First-principles data

Formula, Symmetry, System, Method, Remark, Result, measured
ThCr2Si2-type SrCo2Si2, -, +1% (001) biaxial strain, r2SCAN+rVV10, -, mean density of states in a window of roughly ±0.2 eV centred on E_F 0.395 states/eV per atom; energy relative to the unstrained structure 2.322 meV atom⁻¹; average of the two in-plane principal stresses (tension taken as positive) 2.181 GPa, -
MgCd3Zn2S6, P3m1, -, PET-MAD-S 1.6 (machine-learned potential), -, arithmetic mean of the Voigt and Reuss shear moduli 19.62 GPa; isotropic Young's modulus in the Voigt–Reuss–Hill (VRH) scheme 53.32 GPa; elastic stiffness constant C11 87.67 GPa; elastic stiffness constant C12 49.75 GPa; elastic stiffness constant C13 45.82 GPa; elastic stiffness constant C33 110.9 GPa, -
SrAu2Te2, I4/mmm, -, WC, -, calculated VBM–CBM gap 0.0 eV, -
In2PSb, I-42d, -, BEEF-vdW, -, bulk elastic modulus 44 GPa, -
Mg2Al3GaO8, Cm, -, WC, doubtful, hole conductivity effective mass (directional harmonic mean) 1.281 m0, -
RbIn4I5, I4/m, -, PBE0+SOC, -, lowest zone-center optical phonon frequency (negative if imaginary) 16.87 cm-1, -
SrMg2P2, P-3m1, -, HSE06, -, calculated VBM–CBM gap 2.1 eV, -
Hf2AlN, R-3m, -, PBEsol, -, bulk resistivity at room temperature 22 uOhm cm, -
ZrRuAl, Cmcm, -, PBEsol+DMFT, -, largest long-lived d-shell local moment in the paramagnetic state 0.000 μ_B; largest instantaneous d-electron local moment 1.466 μ_B; m*/m_band 1.048, -
Hf3Ti5In2, C2, -, PET-OMAD-S (machine-learned potential), -, volume 19 A^3/atom, -
Zr2CuAs4, P-4m2, -0.75% (001) biaxial strain, r2SCAN+SOC, -, volume 18 A^3/atom, -
CdI2-type HfSe2, -, +0.75% (0001) biaxial strain, r2SCAN+rVV10, -, calculated VBM–CBM gap 0.8 eV, "unstrained HfSe2 (P-3m1): band gap = 1.24 eV (300 K, transmittance and thermoreflectance)"
Ba4ZnCuO6, C2/m, -, AM05, -, net spin moment 0.1 μB per atom, -
BaZrO3, I4/mcm, -, DSH, -, calculated direct band gap 6.014 eV, "BaZrO3 (cubic perovskite, Pm-3m): smallest direct gap = 4.86 eV (UV-visible transmittance)"
IO2F, Cc, +2% (010) biaxial strain, DD-r2SCANH, -, calculated direct band gap 4.542 eV, -
In4N3P, P3m1, -, LDA, -, mean density of states in a window of roughly ±0.2 eV centred on E_F 0.106 states/eV per atom, -